Calculated properties

CoNiAl2 (space group P4/mmm), +3% biaxial strain in the (001) plane
functional: PBEsol
lattice constant a: 2.912 Å
lattice constant c: 5.539 Å
density: 6.067 g/cm³
mean distance to the nearest neighbour: 2.476 Å
shortest distance from Ni to its first shell of neighbours: 2.493 Å
longest distance from Ni to its first shell of neighbours: 2.493 Å

Pd4Ni3Ga7 (space group R3)
functional: PBE
lattice constant a: 11.42 Å
lattice constant c: 5.259 Å

C3O8Si (space group C2, No. 5)
functional: PBEsol
lattice constant a: 5.928 Å
lattice constant b: 5.903 Å
lattice constant c: 5.921 Å
density: 3.079 g/cm³
mean distance to the nearest neighbour: 1.390 Å
β of the conventional cell: 90.32 °

Hg5Sb (space group R32)
functional: PBEsol
lattice constant a: 5.747 Å
lattice constant c: 15.15 Å
density: 12.93 g/cm³
mean distance to the nearest neighbour: 3.158 Å

NbW2MoSe8 (space group Pmm2), +0.75% biaxial strain in the (010) plane
functional: r²SCAN+D3(BJ)
lattice constant a: 3.367 Å
lattice constant b: 12.88 Å
lattice constant c: 5.831 Å
density: 7.802 g/cm³
mean distance to the nearest neighbour: 2.540 Å
shortest distance from W to its first shell of neighbours: 2.527 Å

Ga4N3Cl3, sheet
functional: LDA
lattice constant a: 3.226 Å
lattice constant b: 16.08 Å
mean distance to the nearest neighbour: 1.942 Å
height between the outermost atoms: 5.528 Å
shortest distance from Cl to its first shell of neighbours: 2.106 Å
longest distance from Cl to its first shell of neighbours: 2.277 Å

ordered Sn0.5Ge0.5 (space group Pmma, No. 51)
functional: PBE
lattice constant a: 4.374 Å
lattice constant b: 4.402 Å
lattice constant c: 6.258 Å
density: 5.273 g/cm³
mean distance to the nearest neighbour: 2.636 Å
shortest distance from Sn to its first shell of neighbours: 2.692 Å

GaInO6Zn3 (space group R3m, No. 160), at p = 10 GPa
functional: PBE
lattice constant a: 3.266 Å
lattice constant c: 41.12 Å
density: 6.253 g/cm³
mean distance to the nearest neighbour: 1.959 Å
shortest distance from Ga to its first shell of neighbours: 1.886 Å
longest distance from Ga to its first shell of neighbours: 1.972 Å

GeSi13 (space group R3m, No. 160), biaxially strained by -1% in the (0001) plane
functional: PBE
lattice constant a: 3.842 Å
lattice constant c: 66.75 Å
density: 2.555 g/cm³
mean distance to the nearest neighbour: 2.359 Å
shortest distance from Si to its first shell of neighbours: 2.356 Å
longest distance from Si to its first shell of neighbours: 2.420 Å

InN4Y3 (space group R-3m, No. 166), biaxially strained by -2.4% in the (0001) plane
functional: PBE
lattice constant a: 3.375 Å
lattice constant c: 33.57 Å
density: 6.583 g/cm³
mean distance to the nearest neighbour: 2.392 Å
shortest distance from Y to its first shell of neighbours: 2.378 Å
longest distance from Y to its first shell of neighbours: 2.423 Å

Li2Nb2O3S3 (space group R3, No. 146)
functional: PBEsol
lattice constant a: 5.662 Å
lattice constant c: 15.79 Å
density: 3.908 g/cm³
mean distance to the nearest neighbour: 2.113 Å

CoNiSi2 (space group Pmc21, No. 26), at p = 12 GPa
functional: PBE
lattice constant a: 3.006 Å
lattice constant b: 5.753 Å
lattice constant c: 5.208 Å
density: 6.408 g/cm³
mean distance to the nearest neighbour: 2.245 Å
shortest distance from Ni to its first shell of neighbours: 2.268 Å

HfTi3Si4 (space group Pm)
functional: PBEsol
lattice constant a: 5.035 Å
lattice constant b: 3.653 Å
lattice constant c: 6.567 Å
density: 5.973 g/cm³
mean distance to the nearest neighbour: 2.492 Å
β of the conventional cell: 90.54 °

Ga4AsSb3 (space group P-43m)
functional: PBEsol
lattice constant a: 6.002 Å
density: 5.524 g/cm³
mean distance to the nearest neighbour: 2.553 Å

ordered Zr0.5Ti0.5O2 (space group Cmmm, No. 65), biaxially strained by -1% in the (001) plane
functional: PBE
lattice constant a: 6.641 Å
lattice constant b: 6.711 Å
lattice constant c: 3.154 Å
density: 4.797 g/cm³
mean distance to the nearest neighbour: 1.997 Å
shortest distance from Ti to its first shell of neighbours: 1.957 Å
lab value: unstrained Zr0.5Ti0.5O2 (orthorhombic, Pbcn): density 5.06 g/cm³

BiO3Sc (space group P3m1, No. 156)
functional: PBEsol
lattice constant a: 3.565 Å
lattice constant c: 5.967 Å
density: 7.636 g/cm³
mean distance to the nearest neighbour: 2.212 Å
shortest distance from Bi to another atom: 2.270 Å

Fe7P4Sc2 (space group Pmn21, No. 31)
functional: PBE
lattice constant a: 3.644 Å
lattice constant b: 9.094 Å
lattice constant c: 9.815 Å

cubic perovskite BaO3Ru
functional: PBEsol
lattice constant a: 3.971 Å
density: 7.594 g/cm³
mean distance to the nearest neighbour: 2.150 Å
shortest distance from Ru to its first shell of neighbours: 1.986 Å
longest distance from Ru to its first shell of neighbours: 1.986 Å
lab value: a = 4.006 Å (powder X-ray diffraction)

Ge2NiPd2Ru (space group P-4m2, No. 115)
functional: PBEsol
lattice constant a: 3.634 Å
lattice constant c: 6.412 Å
density: 10.15 g/cm³
mean distance to the nearest neighbour: 2.427 Å
shortest distance from Ru to its first shell of neighbours: 2.422 Å
longest distance from Ru to its first shell of neighbours: 2.570 Å

AsNb6P5 (space group Cm, No. 8), +1% uniaxial deformation along [001]
functional: PBE
lattice constant a: 11.95 Å
lattice constant b: 3.357 Å
lattice constant c: 10.18 Å
density: 6.681 g/cm³
mean distance to the nearest neighbour: 2.545 Å
shortest distance from As to its first shell of neighbours: 2.602 Å

GaAlPSb (space group Pmm2)
functional: r2SCAN
lattice constant a: 4.101 Å
lattice constant b: 4.102 Å
lattice constant c: 5.825 Å
density: 4.227 g/cm³
mean distance to the nearest neighbour: 2.469 Å

O6PdV2 (space group R3, No. 146)
functional: PBE+U
lattice constant a: 10.04 Å
lattice constant c: 11.86 Å

ErGa2Ni3 (space group P-62m, No. 189)
functional: PBE
lattice constant a: 8.734 Å
lattice constant c: 4.064 Å

MnNi2O6Se (space group R3, No. 146)
functional: PBE+U
lattice constant a: 5.132 Å
lattice constant c: 13.80 Å

CoNiSi4 (space group R-3m, No. 166)
functional: PBE
lattice constant a: 3.803 Å
lattice constant c: 37.41 Å
density: 4.889 g/cm³
mean distance to the nearest neighbour: 2.301 Å
shortest distance from Co to its first shell of neighbours: 2.266 Å
longest distance from Co to its first shell of neighbours: 2.342 Å

Hf4WSi5 (space group R-3m), at 9 GPa
functional: PBEsol
lattice constant a: 3.632 Å
lattice constant c: 44.42 Å
density: 10.19 g/cm³
mean distance to the nearest neighbour: 2.553 Å
shortest distance from W to its first shell of neighbours: 2.455 Å
longest distance from W to its first shell of neighbours: 2.455 Å

InLiO (space group P4/mmm, No. 123)
functional: PBEsol
lattice constant a: 2.983 Å
lattice constant c: 4.461 Å
density: 5.762 g/cm³
mean distance to the nearest neighbour: 2.150 Å

HfO6Zr2 (space group C2, No. 5)
functional: PBEsol
lattice constant a: 10.66 Å
lattice constant b: 6.189 Å
lattice constant c: 6.773 Å
density: 3.395 g/cm³
mean distance to the nearest neighbour: 1.945 Å
β of the conventional cell: 90.00 °

AsO6PbSb (space group P-31c, No. 163)
functional: PBEsol
lattice constant a: 5.139 Å
lattice constant c: 10.81 Å
density: 6.716 g/cm³
mean distance to the nearest neighbour: 1.957 Å
shortest distance from Sb to its first shell of neighbours: 2.003 Å
longest distance from Sb to its first shell of neighbours: 2.003 Å

Na2Cu2SeTe (space group P4mm)
functional: LDA
lattice constant a: 4.125 Å
lattice constant c: 6.837 Å
density: 5.418 g/cm³
mean distance to the nearest neighbour: 2.677 Å

NaBiS2 (space group R-3m), at 3 GPa
functional: PBEsol
lattice constant a: 3.954 Å
lattice constant c: 19.57 Å
density: 5.568 g/cm³
mean distance to the nearest neighbour: 2.798 Å
shortest distance from S to its first shell of neighbours: 2.791 Å
longest distance from S to its first shell of neighbours: 2.820 Å

S2Se2TaW (space group P-6m2, No. 187), biaxially strained by +1.5% in the (0001) plane
functional: r²SCAN+D3(BJ)
lattice constant a: 3.361 Å
lattice constant c: 12.54 Å
density: 7.939 g/cm³
mean distance to the nearest neighbour: 2.509 Å
shortest distance from W to its first shell of neighbours: 2.542 Å
longest distance from W to its first shell of neighbours: 2.542 Å